1. B2 C2 Mg1 in Pbcn: the RPA on formation and cohesion (on r2SCAN's orbitals) formation energy in the random phase approximation -0.23 eV per atom, E_coh (RPA) 5.58 eV per atom
2. NbBe12 intermetallic in I4/mmm: the RPA on formation and cohesion (on r2SCAN's orbitals) formation energy in the random phase approximation -0.15 eV per atom, E_coh (RPA) 3.63 eV per atom; vs lab value: formation enthalpy -29.8 kcal/mol (298 K)
3. SrCuF6 (strontium copper fluoride) in P-1: the RPA on formation and cohesion (on r2SCAN's orbitals) formation energy in the random phase approximation -2.21 eV per atom, E_coh (RPA) 3.35 eV per atom
4. cubic rhodium silicide in P2_13: the RPA on formation and cohesion (on r2SCAN's orbitals) formation energy in the random phase approximation -0.73 eV per atom, E_coh (RPA) 5.79 eV per atom; vs lab value: formation enthalpy -122.17 kJ/mol
5. LiAl(CO3)2 in R-3: the RPA on formation and cohesion (on r2SCAN's orbitals) formation energy in the random phase approximation -2.12 eV per atom, E_coh (RPA) 5.48 eV per atom
6. B2As in C2/m: the RPA on formation and cohesion (on r2SCAN's orbitals) formation energy in the random phase approximation -0.15 eV per atom, E_coh (RPA) 4.82 eV per atom
7. rock-salt lead polonide: the RPA on formation and cohesion (on r2SCAN's orbitals) formation energy in the random phase approximation -0.33 eV per atom, E_coh (RPA) 2.96 eV per atom
8. HfOs intermetallic in Pm-3m: the RPA on formation and cohesion (on r2SCAN's orbitals) formation energy in the random phase approximation -0.72 eV per atom, E_coh (RPA) 8.23 eV per atom; vs lab value: formation enthalpy -93.4 kJ/mol
9. Sc2TiSi3 (scandium titanium silicide) in Cmcm: the RPA on formation and cohesion (on r2SCAN's orbitals) (remark: from hcp Ti) formation energy in the random phase approximation -0.74 eV per atom
10. La3Sc2AlO9 (lanthanum scandium aluminum oxide) in P-1: the RPA on formation and cohesion (on r2SCAN's orbitals) formation energy in the random phase approximation -3.73 eV per atom
11. LiVSiO4 in Cmcm: the RPA on formation and cohesion (on r2SCAN's orbitals) formation energy in the random phase approximation -2.72 eV per atom
12. orthorhombic platinum monogermanide: the RPA on formation and cohesion (on r2SCAN's orbitals) formation energy in the random phase approximation -0.45 eV per atom, E_coh (RPA) 5.17 eV per atom; vs lab value: formation enthalpy -91 kJ/mol (by direct synthesis calorimetry)